Crystal	Space group	Case	Method	Remark	Result	expt.
AlB2P2Sb	P3m1	-	PBE+D3(BJ)	without LO-TO splitting	ω_max(Γ) 717 1/cm	-
Sc3Ga5BAl3N12	P31m	(10-10) plane strained biaxially by -1%	PET-MAD-S 1.6 (machine-learned potential)	-	V/N 11 A^3/atom	-
Ba2PbRuO6	C2/m	-	revTPSS	doubtful: it includes the strain energy of another functional's geometry	enthalpy of formation -1.7 eV atom⁻¹	-
BaSrMn2O6	P-6m2	spins ferromagnetic	GGA-PBEsol	-	V/N 13 A^3/atom	-
K2CaC2O6	R-3m	-	r2SCAN meta-GGA	-	V/N 14 A^3/atom	volume = 13.76 Å³/atom (diffraction)
HfTiO4	I41/amd	-	GGA-PBE	-	V/N 12 A^3/atom	-
LuYSc2O6	P4/mmm	-	GGA-PBE	-	average electron effective mass 0.54 m_0	-
NbZrN2	P-6m2	-	r2SCAN+SOC	-	V/N 11 A^3/atom	-
Be2Cd3S4Te	I-4m2	-	GGA-PBEsol	-	average electron effective mass 0.16 m_0	-
Sr3CoFe2O6	P4/mmm	-	DFT-LDA	-	enthalpy of formation -2.2 eV atom⁻¹	-
Cs2Pb2Cl3Br3	P-4m2	+2% biaxial strain in the (001) plane, other dimensions held	optB88-vdW	-	average electron effective mass 0.24 m_0	-
corundum-type In2O3	R-3c	-1% biaxial strain in the (0001) plane	GGA-PBE	-	strain energy 2.594 meV atom⁻¹; average in-plane stress (tensile positive) -2.953 GPa	-